Calculated properties

Calculations on cubic platinum digermanide (Fm3̄m) with HSE12s yield a calculated energy gap of 0.00 eV. Measurements on PtGe2 (Pnnm) find a band gap of 0 eV (metallic, no gap).
Calculations on Ni7PdSi4 (I-42m) with HSE12 yield a calculated energy gap of 0.00 eV.
With hybrid DFT (HSE06), we obtain for CaYPS (R3m) a calculated energy gap of 1.27 eV.
Calculations on cubic lithium rubidium sulfate (F4̄3m) (on the lattice of CsLiSO4) with rSCAN yield a calculated energy gap of 5.54 eV.
Calculations on tetragonal AgGaSnS₄ (I4̄) with DFT (r2SCAN) yield a calculated energy gap of 1.87 eV.
Calculations on trigonal ZrTaNb₂N₄ (P3m1) with OFR2 yield a calculated energy gap of 0.00 eV.
With r2SCAN+D3(BJ)-ATM, we obtain for monoclinic Cd₂Hg₃STe₄ (Cm) a calculated energy gap of 0.00 eV.
With DFT (r2SCAN), we obtain for monoclinic Ca₃AlGa₂Si₂NbO₁₄ (C2) (+0.5% uniaxial strain along [100]) a calculated energy gap of 4.30 eV.
Calculations on cubic HfV₃C₄ (Pm3̄m) with hybrid DFT (HSE06) yield a calculated energy gap of 0.00 eV.
With DFT (r2SCAN), we obtain for orthorhombic TiW (Pmm2) a calculated energy gap of 0.00 eV.
Calculations on SnGe2Si5 (Pmm2) with hybrid DFT (HSE06) yield a calculated energy gap of 0.89 eV.
With DFT (PBEsol), we obtain for BaCa3Ag4Sn4 (C2) a calculated energy gap of 0.00 eV.
With hybrid DFT (HSE06), we obtain for tetragonal PdPtAgGa (I4/mmm) (+2% biaxial strain in the (001) plane) a calculated energy gap of 0.00 eV.
Calculations on LiI (P-3m1) (+1% uniaxial strain along [1-100]) with DD-r2SCANH yield a calculated energy gap of 6.67 eV. When unstrained LiI (NaCl structure, Fm-3m) is measured, the band gap is 6.1 eV.
With hybrid DFT (HSE06), we obtain for ScAl3N4 (P3m1) (+1% biaxial strain in the (0001) plane) a calculated energy gap of 4.28 eV.
With DFT (PBEsol), we obtain for CuGaW2O8 (C2/c) a calculated energy gap of 0.79 eV.
Calculations on tetragonal KTlH₂Cl₄ (I422) with hybrid DFT (HSE06) yield a calculated energy gap of 5.19 eV.
Calculations on orthorhombic IrPtCuAl (Pmmm) with hybrid DFT (HSE06) yield a calculated energy gap of 0.00 eV.
Calculations on trigonal tribarium diantimonide (P3̄m1) (on the lattice of Ba3Bi2) with LAK yield a calculated energy gap of 0.63 eV.
With MS0, we obtain for orthorhombic GaAlNP (Pmc2₁) (at 6 GPa) a calculated energy gap of 0.73 eV.
With DFT (PBEsol), we obtain for rhombohedral Sr₂AuAs (R3̄m) a calculated energy gap of 0.00 eV.
Calculations on orthorhombic GaAl₃N₂Bi₂ (Cmm2) (on the lattice of GaAl3N2Sb2) with hybrid DFT (HSE06) yield a calculated energy gap of 0.00 eV.
With DD-r2SCANH, we obtain for AlSiTe3 (C2/m) a calculated energy gap of 1.86 eV.
Calculations on calcite CaCO3 (R-3c) (+2.25% biaxial strain in the (10-10) plane, other dimensions held) with DFT (LDA) yield a calculated energy gap of 4.82 eV.
With GFN1-xTB (tight binding), we obtain for 3R-molybdenum disulphide (+3% uniaxial strain along [0001]) (remark: doubtful: it relaxed to a cell whose proportions differ from the given one's by over 8%) a calculated energy gap of 1.10 eV.
Calculations on rhombohedral InGaAl₃N₅ (R3m) (+3% biaxial strain in the (0001) plane, other dimensions held) with DFT (LDA) yield a calculated energy gap of 1.44 eV.
With r2SCAN+SOC, we obtain for tetragonal CaMg₂Ag₃ (P4/mmm) a calculated energy gap of 0.00 eV.
Calculations on tetragonal La₃Zn₂Ga (P4/mmm) with r2SCAN+D3(BJ)-ATM yield a calculated energy gap of 0.00 eV.
With r2SCAN0, we obtain for monoclinic Mg₄AsPN₆ (Cm) a calculated energy gap of 5.59 eV.
Calculations on tetragonal MgZnO₂ (P4/nmm) (at 8 GPa) with r2SCAN0 yield a calculated energy gap of 5.30 eV. In experiments on MgZnO2 (alloy, P63mc), the band gap is 4.5 eV (film).
With hybrid DFT (HSE06), we obtain for orthorhombic bismuth oxysulfide (Pnnm) (-0.5% uniaxial strain along [001]) a calculated energy gap of 1.60 eV.
With hybrid DFT (HSE06), we obtain for zircon-type BNbO₄ a calculated energy gap of 4.24 eV.